Task: estimate the GGA-PBEsol result for ThOs₂B₂ (Fddd) (remark: without LO-TO splitting).
Answer: highest optical phonon frequency at Γ 821 cm^-1

Q: What does SevenNet-l3i5 (machine-learned potential) give for BaTiO₃ (Amm2) (-2.4% biaxial strain in the (100) plane) (remark: without LO-TO splitting)?
A: The highest optical phonon frequency at Γ is 522 cm^-1.
In the lab, unstrained BaTiO3 (Amm2) shows a highest zone-centre phonon of 532 cm⁻¹ (Raman scattering).

Task: estimate the GGA-PBE result for TaTe₄ (P4/mcc) (-1.2% biaxial strain in the (001) plane) (remark: without LO-TO splitting).
Answer: highest optical phonon frequency at Γ 176 cm^-1

Task: estimate the r²SCAN result for cubic ZrO2 (Fm-3m) (remark: without LO-TO splitting).
Answer: highest optical phonon frequency at Γ 575 cm^-1
In experiments on ZrO2 (monoclinic, P21/c), the highest zone-centre phonon is 757 cm⁻¹ (highest Raman-active mode, Raman spectroscopy).

Task: estimate the r²SCAN result for HfTiO₄ (P-4m2) (remark: without LO-TO splitting).
Answer: highest optical phonon frequency at Γ 702 cm^-1

Q: What does GGA-PBEsol give for rock-salt HfC (remark: without LO-TO splitting)?
A: The highest optical phonon frequency at Γ is 457 cm^-1.

Task: estimate the r2SCAN+D3(BJ) result for WSeTe (P-6m2) (-1.5% biaxial strain in the (0001) plane) (remark: without LO-TO splitting).
Answer: highest optical phonon frequency at Γ 303 cm^-1

Task: estimate the LDA result for Ni₃Sb (Pm-3m) (remark: without LO-TO splitting).
Answer: highest optical phonon frequency at Γ 261 cm^-1